According to HSE06@PBE, Al2PSb in R3m has a calculated band-gap energy of 0.96 eV. According to HSEsol, wurtzite GaN in P63mc has a calculated band-gap energy of 3.19 eV. Experiment gives it a band gap of 3.5 eV (bulk). At the HSEsol level, O8PTaY2 in #8 shows a calculated band-gap energy of 4.25 eV. According to PBE0, the magnesium zinc oxide MgZnO2 in #166 (-1.5% uniaxial strain along [11-20]) has a calculated band-gap energy of 4.83 eV. As measured, MgZnO2 (alloy, P63mc) has a band gap of 4.5 eV (film). According to SCC-DFTB (tight binding), silicon-III (+3% biaxial strain in the (001) plane, other dimensions held) has a calculated band-gap energy of 0.00 eV. In the lab, unstrained Si (BC8, Ia-3) shows a band gap of 0.03 eV (direct). At the HSE06@PBE level, GeSi3 in #12 (+1.5% uniaxial strain along [100], other dimensions held) shows a calculated band-gap energy of 1.02 eV. At the DFT (LDA) level, zinc-blende magnesium sulphide shows a calculated band-gap energy of 3.34 eV. According to DFT-HSE06, the copper manganese aluminum selenide CuMn4AlSe8 in #216 has a calculated band-gap energy of 0.00 eV. At the rVV10 level, GaInNSb in #156 (at 1.5 GPa) shows a calculated band-gap energy of 0.00 eV. At the HSE06@PBE level, spinel MgGa2O4 in Fd-3m (at 1.5 GPa) shows a calculated band-gap energy of 5.08 eV. At the DFT (LDA) level, Pb2SnI6 in P3m1 (+4.5% biaxial strain in the (0001) plane) shows a calculated band-gap energy of 1.67 eV. At the LAK level, the vanadium tungsten oxide V3WO8 in #65 shows a calculated band-gap energy of 0.00 eV.